With PET-OMat-S (machine-learned potential), we obtain for ordered In<sub>0.5</sub>Al<sub>0.5</sub>Se [P4/mmm, tetragonal] an elastic stiffness c44 of 16.98 GPa, a ν (Hill average) of 0.312, a polycrystalline P-wave velocity of 3.662 km/s, a transverse acoustic velocity v<sub>T</sub> in polycrystalline form of 1.914 km/s and a Θ<sub>D</sub> (elastic) of 222.5 K.
When ZnSe (F-43m) is measured, the volume is 22.76 Å³/atom (diffraction). Calculations on zinc selenide (ZnSe) [R3m, rhombohedral] with HSE yield a cell volume per atom of 23.2 Å^3/atom.